Simulation summary

At the r²SCAN+rVV10 level, CsFRb2Te (P4/mmm, no. 123) shows a volume of 34.9 Å³/atom. According to r²SCAN+rVV10, BF6InSn (C2, no. 5) has a volume of 19.3 Å³/atom. At the DFT-r2SCAN level, B6Ca2Ni21 (Fm-3m, no. 225) shows a volume of 10.2 Å³/atom. According to DFT-r2SCAN, BaNi5Ge3 (Cmcm) has a volume of 15.5 Å³/atom. According to DFT-r2SCAN, GaSnSr2 (Amm2, no. 38) has a volume of 33.0 Å³/atom. Measurements on Co4Sc5Si10 (P4/mbm) find a volume of 14.94 Å³/atom (diffraction). According to DFT-r2SCAN, Co4Sc5Si10 (P4/mbm, no. 127) has a volume of 14.7 Å³/atom. According to DFT-r2SCAN, Au4Ba3Ca2Zn2 (P-3m1, no. 164) has a volume of 30.3 Å³/atom. At the r²SCAN+rVV10 level, C28H22N8O6 (P-1, no. 2) shows a volume of 9.4 Å³/atom. At the DFT-r2SCAN level, Ba2Ca3Ga2 (C2/m, no. 12) shows a volume of 37.3 Å³/atom. At the DFT-r2SCAN level, As2Ir2Sr (I4/mmm, no. 139) shows a volume of 19.4 Å³/atom. As measured, AuIn2Na3 (Fd-3m) has a volume of 25.82 Å³/atom (293 K, diffraction). According to DFT-r2SCAN, AuIn2Na3 (Fd-3m, no. 227) has a volume of 25.7 Å³/atom. According to DFT-r2SCAN, Ag3SrZn (P63/mmc, no. 194) has a volume of 22.0 Å³/atom. According to r²SCAN+U, CoF8Ni3 (C222, no. 21) has a volume of 12.4 Å³/atom. According to DFT-r2SCAN, Ag3Pd4Sc (I4/mmm, no. 139) has a volume of 16.2 Å³/atom. At the DFT-r2SCAN level, Y2Mg6Zr (P6/mmm) shows a volume of 24.8 Å³/atom. At the DFT-r2SCAN level, Sc3NiAu2Zn3 (P-62m) shows a volume of 17.2 Å³/atom. At the r²SCAN+rVV10 level, AgAt (F-43m) shows a volume of 37.5 Å³/atom. According to DFT-r2SCAN, MoRhTi3 (Cmcm, no. 63) has a volume of 15.5 Å³/atom. At the DFT-r2SCAN level, Ba2O6PuSr (P21/c, no. 14) shows a volume of 17.1 Å³/atom. At the DFT-r2SCAN level, AuS2Y4 (Cmcm, no. 63) shows a volume of 24.2 Å³/atom. In the lab, FePt3 (Pm-3m) shows a volume of 14.42 Å³/atom (diffraction). According to DFT-r2SCAN, FePt3 (P63/mmc) has a volume of 14.7 Å³/atom. At the DFT-r2SCAN level, CaPt2Y2 (P4/mbm, no. 127) shows a volume of 23.9 Å³/atom. At the DFT-r2SCAN level, Ru2CrAl (P4/mmm) shows a volume of 13.1 Å³/atom. At the DFT-r2SCAN level, Ca2InNRu (P4/mmm, no. 123) shows a volume of 19.5 Å³/atom.